DFT results

At the r2SCAN+rVV10 level, a (112)-oriented surface of KTh₂C₂Te₂ (space group No. 12) shows an E_vac − E_F of 3.34 eV.

According to r²SCAN, a (201)-oriented surface of NaPt₃P (space group No. 129) has an E_vac − E_F of 4.82 eV.

At the r²SCAN level, a (112̄1)-oriented surface of Li₂Pd (space group No. 191) shows an E_vac − E_F of 3.15 eV.

At the r²SCAN level, a (110)-oriented surface of tetragonal tungsten disilicide (space group No. 139) shows an E_vac − E_F of 4.22 eV. Experimentally, WSi2 (I4/mmm) has a work function of 4.62 eV.

According to r²SCAN, a (022̄1)-oriented surface of Ni₃B₁₂S₈ (space group No. 166) (non-spin-polarized) has an E_vac − E_F of 5.62 eV.

According to r2SCAN+rVV10, a (001)-oriented surface of Hf₅Pt₄Sb (space group No. 59) has an E_vac − E_F of 4.40 eV.

At the r²SCAN level, the (111) surface of LuPt2In (space group Fm-3m) shows an E_vac − E_F of 4.45 eV.

According to GGA-PBE, the (103) surface of CaNi2As2 (space group I4/mmm) (no spin) has an E_vac − E_F of 4.00 eV.

At the r²SCAN level, a (011̄1)-oriented surface of Cu₂GaAl₂ (space group No. 164) shows an E_vac − E_F of 4.24 eV.

At the r²SCAN level, a (001)-oriented surface of WMnB (space group No. 62) shows an E_vac − E_F of 4.10 eV.

According to GGA-PBE, a (101̄1)-oriented surface of AlB2-type yttrium diboride (space group No. 191) has an E_vac − E_F of 3.17 eV.

At the GGA-PBE level, a (001)-oriented surface of Ti₂Os (space group No. 139) shows an E_vac − E_F of 3.88 eV.

According to GGA-PBE, a (211)-oriented surface of antiperovskite La₃InN (space group No. 221) has an E_vac − E_F of 2.54 eV.

At the GGA-PBE level, the (211) surface of B2 IrAl (space group Pm-3m) shows an E_vac − E_F of 4.60 eV.

According to GGA-PBE, a (111)-oriented surface of LiLa₃ (space group No. 221) has an E_vac − E_F of 3.05 eV.

According to r²SCAN, a (101̄0)-oriented surface of SrPt (space group No. 194) has an E_vac − E_F of 2.03 eV.

According to r2SCAN+rVV10, the (10-17) surface of Y2C electride (space group R-3m) has an E_vac − E_F of 2.95 eV. In the lab, Y2C (R-3m) shows a work function of 2.9 eV (polycrystal, photoelectron spectroscopy).

According to r²SCAN, a (103)-oriented surface of BaPt₂As₂ (space group No. 129) has an E_vac − E_F of 3.72 eV.

At the r²SCAN level, a (010)-oriented surface of orthorhombic Ag₃Sn shows an E_vac − E_F of 4.52 eV.

According to r2SCAN+rVV10, a (0001)-oriented surface of LiTh₄Sb₂Te₃ (space group No. 166) has an E_vac − E_F of 3.21 eV.

At the r²SCAN level, a (110)-oriented surface of LuTaOs₂ (space group No. 225) shows an E_vac − E_F of 4.26 eV.

At the r²SCAN level, a (213̄0)-oriented surface of Zr₃Mo₂Ga₃B (space group No. 193) shows an E_vac − E_F of 4.39 eV.

According to r²SCAN, a (110)-oriented surface of cubic perovskite BaMoO₃ (space group No. 221) has an E_vac − E_F of 3.58 eV.

According to r2SCAN+rVV10, the (110) surface of LaMg3 (space group Fm-3m) has an E_vac − E_F of 3.65 eV.

At the r²SCAN level, the (111) surface of Ti5SbTe2 (space group I4/mcm) shows an E_vac − E_F of 3.93 eV.

At the r²SCAN level, the (112) surface of Ir3Ga (space group I4/mmm) shows an E_vac − E_F of 5.05 eV.

According to GGA-PBE, the (0001) surface of BaCe2Rh6 (space group P-3m1) has an E_vac − E_F of 2.21 eV.

At the r2SCAN+rVV10 level, a (101̄2)-oriented surface of BaThAu₄ (space group No. 191) shows an E_vac − E_F of 3.29 eV.

At the r²SCAN level, a (0001)-oriented surface of AcThN₂ (space group No. 166) shows an E_vac − E_F of 2.90 eV.

According to r²SCAN, a (001)-oriented surface of SrNiGe (space group No. 62) (non-spin-polarized) has an E_vac − E_F of 2.59 eV.

According to r2SCAN+rVV10, a (110)-oriented surface of K₃Ir₄As₄ (space group No. 217) has an E_vac − E_F of 2.54 eV.

At the r²SCAN level, a (010)-oriented surface of CaGe (space group No. 63) shows an E_vac − E_F of 1.99 eV.